Computed values

| Formula | Symmetry | System | Method | Remark | Volume [Å³/atom] | experiment |
|---|---|---|---|---|---|---|
| Os2 Zr1 | No. 194 | under 1.5 GPa | GGA-PBE | - | 16.8 | Os2 Zr1 (P63/mmc) at ambient pressure: volume 16.57 Å³/atom (diffraction) |
| Cu2 Ni1 Sn1 | No. 59 | +4.5% (001) biaxial strain | GGA-PBE | - | 14.9 | unstrained Cu2 Ni1 Sn1 (Fm-3m): volume 13.26 Å³/atom (diffraction) |
| F3 Fe1 K1 | No. 221 | - | GGA-PBE | not the ground state | 14.4 | volume 13.98 Å³/atom (diffraction) |
| ZrW2VSi4 | Pmm2 | at 4 GPa | r²SCAN | - | 14.9 | - |